Calculated properties

C6H3I3 [P2_12_12_1] (under an applied pressure of 1.5 GPa) was studied in HSE06+D3, where its longest C bond length in the first coordination shell equals 1.388 Å and its ΔV/V equals -14.10 %. Au4Sn3Sb [I4/mmm] was studied in PET-OMat-S (machine-learned potential), where its formation energy equals -0.11 eV atom⁻¹. Within HSE06+D3, Hf2ZrSn2Se10 [P-3m1] (+1% biaxial strain in the (0001) plane) is found to have a calculated minimum direct band gap of 1.784 eV, a strain energy of 2.128 meV per atom and a ⟨σ∥⟩ (tension positive) of 1.314 GPa. Within r2SCAN+SOC, Ba2Zn2Sn [C2/c] is found to have a DOS within ~0.2 eV of EF of 0.598 states/eV per atom. ordered GeS0.6Se0.4 [Immm] was studied in PBE0 (remark: doubtful: the k-mesh, or the interpolation on it, may be too coarse), where its calculated minimum direct band gap equals 0.504 eV. Nb10Pb7 [P-31m] was studied in optB86b-vdW, where its calculated bandgap equals 0.00 eV. Within PET-OMat-S (machine-learned potential), anticotunnite Mg2Si is found to have a mean atomic volume of 19.8 Å³/atom. As measured, Mg2Si (Fm-3m) has a volume of 21.34 Å³/atom (diffraction). Within DFT-r2SCAN, VPd6Au2 [C2/m] is found to have a DOS within ~0.2 eV of EF of 0.798 states/eV per atom, a spin polarization P close to the Fermi level of 33.67 % and a largest local spin magnetic moment μ_spin of 1.909 μ_B.